Simulation summary

formula; space group; system; method; remark; result; expt.
Al3Co3Ni2Ti2; P4mm; at 2 GPa; PBEsol; -; net spin moment 0.03 μB per atom; -
CuFeIrZn; F-43m; -; PBEsol; -; net spin moment 0.79 μB per atom; -
BrCoLaNb2O7; P4/mmm; -; r2SCAN; -; volume 14.9 Å³ per atom; -
O2Zr; Pbca; -; PBEsol; -; volume 13.2 Å³ per atom; O2Zr (P21/c): volume = 11.74 Å³/atom (diffraction)
Cl3FeRb; Pm-3m; -; LDA+U; doubtful: the average over energy may be far from the value at the Fermi level itself, and can even change the other way; density of electronic states g(E) within roughly 0.4 eV on either side of the Fermi level 0.821 states/eV per atom; -
BFe6Si2; P-62m; biaxially strained by +3% in the (0001) plane; MS-PBEl; -; net spin moment 1.43 μB per atom; -
Al3ScO6; R-3; -; TASK; doubtful; effective mass of electrons 2.32 mₑ; -
Ni3Rh4; Cm; at 7.5 GPa; PBEsol+DMFT; -; "largest screened d-shell local moment in the paramagnetic phase 0.259 μB; largest instantaneous d-shell magnetic moment 1.291 μB; ratio of the quasiparticle effective mass to the band mass 1.581"; -
CoRu7; Fm-3m; biaxially strained by -1.6% in the (001) plane; GFN1-xTB (tight binding); -; volume 13.3 Å³ per atom; -
Sc5SiS4; I4/m; -; PET-OMAD-S (machine-learned potential); without LO-TO splitting; ω_max(Γ) 392 1/cm; -
AuInS2; Pna2_1; -; MS2; doubtful: it includes the strain energy of another functional's geometry; formation enthalpy -0.30 eV/atom; -
Mn3PtPdNi7; Pmmm; -; SevenNet-l3i5 (machine-learned potential); -; bulk modulus B 181 GPa; -
ordered Mg0.25Cd0.75O; Cmmm; chemically ordered, Imma; r2SCAN0; -; calculated E_g 2.41 eV; -
BaCuH6Ti; F-43m; -1% [111] uniaxial strain; PBEsol; -; volume 12.0 Å³ per atom; -
MnFe3PdPt5; Pmm2; -; BEEF-vdW; not the ground state; "density of electronic states g(E) within roughly 0.2 eV on either side of the Fermi level 0.769 states/eV per atom; degree of spin polarisation around E_F -43.12 %; highest spin magnetic moment among all atomic sites 3.805 μB"; -
SbSe2; P6_3/mmc; -; r2SCAN+rVV10; -; density of electronic states g(E) within roughly 0.2 eV on either side of the Fermi level 0.499 states/eV per atom; -
AsErPd; F-43m; -; PET-OMat-S (machine-learned potential); -; lowest zone-centre optic mode frequency (negative when imaginary) 140.9 1/cm; -
PbSnS2; P21/m; -; evGW@r2SCAN; -; calculated E_g 1.12 eV; PbSnS2 (Pnma): optical gap = 1.05 eV
As2BiPt2Sb; P2_1; -; LDA; -; calculated E_g 0.00 eV; -
Sc2NAs; R-3m; -; r2SCAN; -; bulk modulus B 135 GPa; -
AuCdKS2; P2/c; +0.5% [100] uniaxial strain; vdW-DF; -; calculated E_g 2.23 eV; -
TaW4TiN6; P-6m2; -; r2SCAN; -; "mass density 14.15 g/cc; mean nearest-neighbour distance 2.177 Å; cell parameter a 2.882 Å; lattice constant c 17.10 Å; average of the 6 shortest interatomic distances from the Ti site 2.200 Å"; -
CdSSn; P3m1; -; r2SCAN; -; volume 23.9 Å³ per atom; -
Ag2CdCs2MgS4; C222; -; HSE06; -; calculated E_g 3.28 eV; -